Calculated properties

crystal; symmetry; system; theory; remark; result; measured
Ba2LuRuO6; Fm-3m; started as R-3; rSCAN; not the ground state; maximum site-projected spin moment 2.025 μ_B; ordered moment = 2.43 μB (for Ru, with the magnetic form factor of Zr⁺, at 5 K, by neutron diffraction, on a powder)
1T-Nb2CS2; -; -; r²SCAN; -; D(E) averaged from about 0.2 eV below to about 0.2 eV above EF 0.288 states/eV per atom; -
Pd3In2Sn3; R-3m; -; r²SCAN; -; volume per atom 20.6 Å³/atom; -
Ti2Au2C; R-3m, no. 166; -; MS2; -; volume per atom 14.4 Å³/atom; -
Co2CuAl3; P4/mmm, no. 123; +0.75% (100) biaxial strain; HSE; -; "D(E) averaged from about 0.2 eV below to about 0.2 eV above EF 0.255 states/eV per atom; strain energy 1.011 meV/atom; average of the two in-plane principal stresses (tension taken as positive) 2.082 GPa"; -
1T''-VTe2; C2/m; -; rev-vdW-DF2; -; E_form -0.33 eV atom⁻¹; -
Mg3P2O8; Cmce, no. 64; -2% (001) biaxial strain; SG4; -; computed band-gap energy 5.21 eV; -
CdCrF6; R-3; -; r2SCAN+rVV10; -; E_form -2.68 eV atom⁻¹; -